First-principles data

Li<sub>2</sub>PtSb (F-43m)
functional: r²SCAN
compression modulus: 89 GPa

MgNiCu<sub>14</sub> (Amm2)
functional: r²SCAN
density of electronic states at ε<sub>F</sub>: 0.28 per eV per atom

Sc<sub>6</sub>As<sub>2</sub>Se<sub>3</sub>S (C2/m)
functional: r²SCAN
plasma energy: 3.37 eV
root mean square (RMS) electron velocity on the Fermi surface: 4.55 ×10⁵ m/s
electrical resistivity times electron MFP: 21.0 ×10⁻¹⁶ Ω m²
ħω_p,min: 2.83 eV
ħω_p (max): 3.91 eV
resistivity–mean free path product along the best axis: 16.2 ×10⁻¹⁶ Ω m²

Hf<sub>2</sub>TiNi<sub>4</sub>Sb<sub>4</sub> (I-42m)
functional: r2SCAN shifted to the HSE06 gap
RI (long-wavelength limit): 4.22
clamped-ion dielectric permittivity ε(∞): 17.8
RI at 589 nm: 4.88
Δn(λ → ∞): 0.068
refractive-index anisotropy at 589 nm: 0.297
direct optical absorption onset E<sub>onset</sub> at 1 μm⁻¹: 1.32 eV

AgBi<sub>2</sub>Se<sub>3</sub>Cl (P2<sub>1</sub>/m)
functional: r2SCAN+rVV10
volume: 25.4 Å3/atom
experiment: volume 25.25 Å³/atom (diffraction)

Cu<sub>11</sub>Ga<sub>3</sub> (Amm2)
functional: r²SCAN
plasma energy: 7.15 eV
root mean square (RMS) electron velocity on the Fermi surface: 8.62 ×10⁵ m/s
electrical resistivity times electron MFP: 8.89 ×10⁻¹⁶ Ω m²
ħω_p,min: 5.89 eV
ħω_p (max): 8.33 eV
resistivity–mean free path product along the best axis: 6.97 ×10⁻¹⁶ Ω m²

PoSeS (P2<sub>1</sub>/m)
functional: r2SCAN+rVV10
E_above_hull: 0.0 meV/atom
crystal binding energy relative to isolated atoms: 2.84 eV per atom
mass per unit volume: 6.36 g cm⁻³
SOC-corrected formation energy: 0.021 eV per atom

MnIn2Br6Cl2 (C2/m)
functional: r2SCAN+U+rVV10 shifted to the HSE06 gap
direct optical absorption onset E<sub>onset</sub> at 1 μm⁻¹: 3.74 eV
calculated offset of the absorption onset above the band gap: 0.34 eV
direct optical absorption onset E<sub>onset</sub> at 10 μm⁻¹: 4.49 eV
direct absorption coefficient at 589 nm: 0.00 per μm
ideal solar cell efficiency η (thickness L = 0.5 μm, direct absorption): 0.4 %

La<sub>2</sub>Rh<sub>3</sub>AuSb<sub>4</sub> (P-4m2)
functional: r²SCAN
L*: 73
CIELAB a*: -3
colour coordinate b*: 4
C* value in CIELAB color space: 5

WPt5 (Cmmm)
functional: r²SCAN
plasma energy: 3.98 eV
root mean square (RMS) electron velocity on the Fermi surface: 3.39 ×10⁵ m/s
electrical resistivity times electron MFP: 11.8 ×10⁻¹⁶ Ω m²
ħω_p,min: 3.38 eV
ħω_p (max): 4.39 eV
resistivity–mean free path product along the best axis: 9.63 ×10⁻¹⁶ Ω m²

PbCd(SeO3)2 (R-3)
functional: r²SCAN
Pb 6s orbital occupancy per atom: 1.9
occupied Pb 6s band center relative to the valence band maximum: -5.83 eV
Pb 6p orbital occupancy per atom: 0.9
occupied Pb 6p band center relative to the valence band maximum: -3.32 eV
Cd 4d orbital occupancy per atom: 9.9
occupied Cd 4d band center relative to the valence band maximum: -6.78 eV

TbPtSi (Pnma)
functional: r²SCAN
electric field gradient V<sub>zz</sub> at Si: 2.45 ×10²¹ V/m²
(V<sub>xx</sub> − V<sub>yy</sub>)/V<sub>zz</sub> at the Si site: 0.11